Calculations on L12-ordered Au₃Cu (under uniaxial strain of +2% in the [001] direction) with r²SCAN+D4 yield a volume of 16 Å³/atom. Measurements on unstrained Au3Cu (Pm-3m) find a volume of 15.58 Å³/atom (diffraction).
Calculations on ordered GaTe₀.₅Se₀.₅ (P3̄m1) with MACE-MPA-0+D3(BJ) (machine-learned potential) (remark: without LO-TO splitting) yield a highest zone-center phonon of 272 cm-1.
With GW (G0W0@PBE), we obtain for CsCl-type cesium iodide (Pm3̄m) a calculated smallest direct gap of 5.590 eV. Measurements on it find a band gap of 6.2 eV.
With GGA-PBE, we obtain for TiSiN₂O (Cc) (using the GeSiN₂O cell parameters) a mean distance to the nearest neighbour of 1.704 Å and a mean distance from the Ti site to its 4 nearest neighbours of 1.878 Å.
Calculations on CuS (P42/mmc) with GGA-PBEsol yield a volume of 17 Å³/atom. Measurements on CuS (P63/mmc) find a volume of 16.97 Å³/atom (diffraction).
Calculations on Ca₂BiTaO₆ (Pmm2) with GGA-PBEsol yield a volume of 16 Å³/atom.
Calculations on CsKGe₂Br₆ (Pm) (under uniaxial strain of -2% in the [100] direction) with rev-vdW-DF2 yield a calculated smallest direct gap of 3.128 eV.
Calculations on hcp Zn (P63/mmc) (+1.5% biaxial strain in the (11-20) plane) with SevenNet-l3i5 (machine-learned potential) yield a volume of 16 Å³/atom. In the lab, unstrained Zn (P63/mmc) shows a volume of 15.21 Å³/atom (diffraction).